- Ba<sub>24</sub>W<sub>6</sub>TcSbO<sub>48</sub> in Fm-3m, no. 225: r²SCAN V/N 17.4 Å^3/atom
- Ra<sub>12</sub>CaAu<sub>7</sub> in R-3, no. 148: r²SCAN V/N 50.3 Å^3/atom
- YSc<sub>2</sub>Te in Cmcm, no. 63: GGA-PBEsol V/N 24.6 Å^3/atom
- CsAs<sub>3</sub>O<sub>8</sub> in C2/c, no. 15: r²SCAN V/N 14.7 Å^3/atom; vs measured: volume = 14.53 Å³/atom (293 K, diffraction)
- AlTi2O5 in Cmcm: r²SCANh V/N 10.8 Å^3/atom
- PbNiF<sub>4</sub> in P2<sub>1</sub>/c, no. 14: r²SCAN V/N 13.6 Å^3/atom
- MgPd<sub>6</sub>In in Fm-3m, no. 225: r²SCAN V/N 15.6 Å^3/atom
- GdVO4 in I41/a: r²SCAN V/N 12.2 Å^3/atom; vs measured: GdVO4 (I41/amd): volume = 13.63 Å³/atom (diffraction)
- AcAu<sub>3</sub>Si in I4mm, no. 107: r²SCAN V/N 21.9 Å^3/atom
- BiIn<sub>2</sub>S<sub>4</sub> in P4/nnc, no. 126: r²SCAN V/N 28.3 Å^3/atom
- Sc<sub>4</sub>SeS<sub>2</sub> in R-3m, no. 166: r²SCAN V/N 19.8 Å^3/atom
- LaTe<sub>3</sub> (lanthanum tritelluride) in Cmcm, no. 63: vdW-DF-cx V/N 31.4 Å^3/atom